Computed values

Calculations on a Bi_Ti center in a sheet of TiSe2 (25% Bi doping) with optB88-vdW yield a work function of 5.82 eV.
With DFT (LDA), we obtain for a F_O center (next to 2 Co and 4 Li) in LiCoO2 in P4/mmm (25% F doping) a density of states within about 0.4 eV of the Fermi level of 0.740 states/eV per atom, a spin polarisation near the Fermi level of -57.20 %, a net spin moment of the cell of 3 μB and a largest spin moment on one atom of 1.688 μB.
With DFT-PBEsol, we obtain for ordered Sc0.5In0.5N in R-3m a calculated widest gap near the Fermi level of 1.839 eV and a calculated gap between filled and empty levels of 1.839 eV.
Calculations on 3C-SiC in F-43m with vdW-DF-cx yield a longitudinal speed of sound in a polycrystal of 12.18 km/s, a transverse speed of sound in a polycrystal of 7.709 km/s and an elastic Debye temperature of 1149 K. Experiment gives it a longitudinal speed of sound of 11.2 km/s (cubic) and a Debye temperature of 1200 K (3C). Experiment gives SiC (phase not stated) a transverse speed of sound of 7.43 km/s (ultrasonic).
With PBE+D3(BJ), we obtain for the In2NAs(100) surface in Pmn2_1 (t_film = 3.9 Å) a calculated smallest direct gap of 1.552 eV.
Calculations on the (10-10) surface of β-Sn3N4 in P63/m (7.6 Å film) with DFT-HSE06 yield a calculated smallest direct gap of 0.875 eV. Measurements on bulk Sn3N4 (Fd-3m) find a band gap of 1.6 eV (powder, soft X-ray absorption and emission spectroscopy).
With PET-OMat-S (machine-learned potential), we obtain for a neutral As-on-Al antisite (next to 2 As and 2 P) in Al4PAs3 in Pmm2 (32-atom cell, from the pure elements) a formation energy of 2.25 eV.
Calculations on a nanosheet of WSSe in P-3m1 (3 layers thick) with DFT (LDA) (remark: doubtful) yield an ionization potential of 4.67 eV.